Q: What does HSE06 hybrid DFT give for Sn4S6SeTe (P3m1)?
A: The calculated band gap is 0.0 eV.

Task: estimate the r2SCAN meta-GGA result for NiYSi (#109).
Answer: calculated band gap 0.0 eV

Task: estimate the sX-LDA result for CuTiO3 (copper titanate) (#2).
Answer: calculated band gap 4.7 eV

Q: What does r2SCAN meta-GGA give for Gd3S2F4 (#139) (+1.5% [001] uniaxial strain)?
A: The calculated band gap is 0.0 eV.

Task: estimate the HSE06 hybrid DFT result for Pt3TeSe3S2 (Cm) (-4.5% biaxial strain in the (010) plane, other dimensions held).
Answer: calculated band gap 0.0 eV

Q: What does DFT (PBEsol) give for Mg2Cd3Te5 (#160)?
A: The calculated band gap is 1.1 eV.
As measured, Cd0.6Mg0.4Te (alloy, F-43m) has a band gap of 2.35 eV (film, 5 K).

Q: What does DFT (PBEsol) give for MnCo3 (#187) (at the lattice parameters of Co3Pt)?
A: The calculated band gap is 0.0 eV.

Task: estimate the DFT-LDA result for FePt6Cu (P4/mmm).
Answer: calculated band gap 0.0 eV

Task: estimate the SG4 result for Ru3WZr2Si3 (#38).
Answer: calculated band gap 0.0 eV

Task: estimate the HSE06 hybrid DFT result for Tl2Co2Ir2ZrHf (#115).
Answer: calculated band gap 0.0 eV

Task: estimate the HSE06 hybrid DFT result for Al3In3P4As2 (#156) ((0001)-plane biaxial strain: +3%).
Answer: calculated band gap 1.6 eV

Q: What does r2SCAN+D3(BJ) give for InBi (P-6m2) (-2% uniaxial strain along [0001])?
A: The calculated band gap is 0.0 eV.

Q: What does HSE06 hybrid DFT give for HgCd3S2Se2 (#160) (biaxially strained by +1.6% in the (11-20) plane, cell otherwise fixed)?
A: The calculated band gap is 1.1 eV.

Task: estimate the MN12-SX result for Hg3Be3SeTe5 (#156) (uniaxial [0001] strain of +2%, laterally clamped).
Answer: calculated band gap 0.2 eV

Q: What does WC give for FeIr3Ga2 (P4/mmm)?
A: The calculated band gap is 0.0 eV.

Task: estimate the PBE0 result for InAs (indium arsenide) (#205).
Answer: calculated band gap 0.7 eV
As measured, InAs (F-43m) has a band gap of 0.35 eV (298 K).

Task: estimate the r2SCAN meta-GGA result for Co7Mn (#225) (biaxially strained by +1% in the (110) plane, cell otherwise fixed).
Answer: calculated band gap 0.0 eV

Q: What does HSE06 hybrid DFT give for InPd3Mg4 (#123)?
A: The calculated band gap is 0.0 eV.

Q: What does mBJ give for HfZnSe3 (#148) (at 6 GPa)?
A: The calculated band gap is 1.3 eV.

Task: estimate the MS2 result for Nb3HfN4 (#12).
Answer: calculated band gap 0.0 eV

Q: What does SCAN0 give for Mg2HgSSe2 (Cmc21)?
A: The calculated band gap is 3.4 eV.

Q: What does DFT (PBEsol) give for YIr2In (P63/mmc)?
A: The calculated band gap is 0.0 eV.

Task: estimate the rev-vdW-DF2 result for Zr3Pt2S7Se3 (P3m1).
Answer: calculated band gap 0.0 eV

Q: What does HSEsol give for W2N3I3 (Pm)?
A: The calculated band gap is 0.0 eV.

Q: What does r2SCAN meta-GGA give for Mg2Pb3Se5 (#166) ((11-20)-plane biaxial strain: -1%)?
A: The calculated band gap is 0.5 eV.

Q: What does evGW@r2SCAN give for Ge3SeTe2 (Immm) (remark: doubtful: the gap is so narrow that the bands may be crossed or inverted)?
A: The calculated band gap is 0.1 eV.

Q: What does SCAN+rVV10 give for YbKS2 (#194) (remark: 4f levels left out)?
A: The calculated band gap is 2.7 eV.

Q: What does HSE06 hybrid DFT give for HfSrGe2O6 (#216)?
A: The calculated band gap is 3.7 eV.

Q: What does evGW0@PBEsol give for C2Cl4N3P (Cmcm) (at 6 GPa)?
A: The calculated band gap is 5.5 eV.

Q: What does HSEsol give for TiCrB4 (P6/mmm)?
A: The calculated band gap is 0.0 eV.

Q: What does HSE06 hybrid DFT give for Al3PtRu2 (#65)?
A: The calculated band gap is 0.0 eV.

Task: estimate the M06-SX result for wolframite-type MgWO4 (P2/c) (+1% biaxial strain in the (001) plane, other dimensions held).
Answer: calculated band gap 5.6 eV
Experimentally, unstrained MgWO4 (wolframite, monoclinic, P2/c) has a band gap of 4.06 eV.